{"formula": "Cu8SbAs3", "sg": "#38", "case": "+0.5% biaxial strain in the (010) plane", "xc": "PBEsol", "N(E) within ~0.4 eV of EF [states/eV per atom]": 0.314}
{"formula": "SrCaMg4Sb4", "sg": "P2/m", "xc": "PBEsol", "ΔEf [eV/atom]": -0.74}
{"formula": "sodium thioantimonite", "sg": "#161", "case": "at 6 GPa", "xc": "PET-OMat-S (machine-learned potential)", "V/N [Å³/atom]": 19.8}
{"formula": "Al2In2O3S3", "sg": "#146", "case": "at 15 GPa", "xc": "RPBE", "calculated band gap [eV]": 0.00}
{"formula": "WLi4O4", "sg": "#87", "case": "-1% uniaxial strain along [100]", "xc": "PET-OMat-S (machine-learned potential)", "V/N [Å³/atom]": 10.7}
{"formula": "Sn2MoS6", "sg": "#12", "xc": "optB88-vdW", "N(E) within ~0.2 eV of EF [states/eV per atom]": 0.460, "spin polarization near the Fermi level [%]": 39.27, "maximum local spin moment [μ_B]": 0.500}
{"formula": "HfTi7Si8", "sg": "Pm", "case": "-1.5% biaxial strain in the (001) plane", "xc": "PBE", "N(E) within ~0.4 eV of EF [states/eV per atom]": 0.393}
{"formula": "AlB7As8", "sg": "#44", "xc": "PBE+D3(BJ)", "ΔEf [eV/atom]": 0.55}
{"formula": "TiLaO2S", "sg": "#123", "xc": "PET-OMat-S (machine-learned potential)", "lowest Γ-point phonon frequency excluding acoustic modes (imaginary reported as negative) [1/cm]": -150.7}
{"formula": "tantalum carbide", "sg": "#225", "case": "on the lattice of ZrC", "xc": "PBE+SOC", "electronic DOS g(EF) [states/eV per atom]": 0.367, "mean carrier speed at the Fermi energy [10⁵ m/s]": 8.647}
{"formula": "Ga2Sb2Se3Te3", "sg": "C2/m", "xc": "LDA", "ΔEf [eV/atom]": -0.18}
{"formula": "Mo3Se5S", "case": "two-dimensional (2D) nanosheet, +0.75% biaxial strain in its plane", "xc": "HSE06", "calculated band gap [eV]": 1.87}
{"formula": "SnRuSr2O6", "sg": "#124", "xc": "LDA", "total magnetic moment per atom [μB per atom]": 0.08}
{"formula": "Mo3LiS6", "sg": "#164", "case": "at 4.5 GPa", "xc": "PBE+D3(BJ)", "calculated band gap [eV]": 0.00}
{"formula": "SiGe7", "sg": "#156", "xc": "HSE06", "calculated direct gap Eg,dir [eV]": 0.539}
{"formula": "PtHfSe4", "case": "two-dimensional (2D) nanosheet", "xc": "PBE", "ΔEf [eV/atom]": -0.78}
{"formula": "AlGa2P3", "sg": "#119", "case": "-1.5% biaxial strain in the (001) plane", "xc": "GFN1-xTB (tight binding)", "strain energy per atom [meV/atom]": 3.376, "mean in-plane normal stress in the tension-positive convention [GPa]": -1.667}
{"formula": "VAl5", "sg": "R-3c", "case": "+1% biaxial strain in the (0001) plane", "xc": "PET-MAD-S 1.6 (machine-learned potential)", "V/N [Å³/atom]": 15.2}
{"formula": "Hg5ZnTe6", "sg": "#157", "xc": "rSCAN", "calculated band gap [eV]": 0.00}
{"formula": "Hf2PbBaO6", "sg": "#123", "case": "+1.5% biaxial strain in the (110) plane", "xc": "PBEsol", "V/N [Å³/atom]": 14.4}
{"formula": "Si2CGe", "sg": "R3m", "xc": "PET-MAD-S 1.6 (machine-learned potential)", "V/N [Å³/atom]": 15.1}
{"formula": "Ti3HfO8", "sg": "#10", "case": "-1% biaxial strain in the (001) plane", "xc": "PBEsol", "V/N [Å³/atom]": 10.8}
{"formula": "CuAgAs2S2", "sg": "#31", "case": "+0.5% biaxial strain in the (001) plane", "xc": "LDA", "calculated band gap [eV]": 0.00}
{"formula": "Si5Ge3Sn2", "sg": "#160", "xc": "AM05", "calculated band gap [eV]": 0.00}
{"formula": "Hf2Mg4SiGeN8", "sg": "#1", "xc": "PBEsol", "hole effective mass mh* harmonically averaged over directions [m₀]": 2.551}
{"formula": "Co2Rh3Ca2B4", "sg": "#69", "xc": "PBE", "total magnetic moment per atom [μB per atom]": 0.00}
{"formula": "Ti2SiGe3", "sg": "#21", "case": "+2% biaxial strain in the (001) plane", "xc": "PBEsol", "lattice parameter along the a axis [angstrom]": 5.030, "cell length b [angstrom]": 8.616, "lattice constant c [angstrom]": 8.611, "ρ_calc [g/cm3]": 6.082, "mean nearest-neighbor separation [angstrom]": 2.577, "shortest Ge nearest-neighbour distance [angstrom]": 2.570}
{"formula": "HgCu2SiO4", "sg": "#164", "xc": "RPBE", "calculated band gap [eV]": 0.00}
{"formula": "cadmium metastannate", "sg": "#12", "case": "-2.4% biaxial strain in the (100) plane", "xc": "MACE-MPA-0 (machine-learned potential)", "V/N [Å³/atom]": 13.7}
{"formula": "InGaAlN3", "sg": "P3m1", "case": "-1.5% biaxial strain in the (11-20) plane", "xc": "HSE06@PBE", "calculated band gap [eV]": 2.39}
{"formula": "ZnMgGe2O6", "sg": "#146", "case": "+4.5% biaxial strain in the (0001) plane", "xc": "PBEsol", "strain energy per atom [meV/atom]": 49.31, "mean in-plane normal stress in the tension-positive convention [GPa]": 17.23}
{"formula": "Ni", "sg": "I4/mmm", "xc": "MACE-MPA-0 (machine-learned potential)", "V/N [Å³/atom]": 10.9, "experimental value": "Ni (Fm-3m): volume = 10.94 Å³/atom (diffraction)"}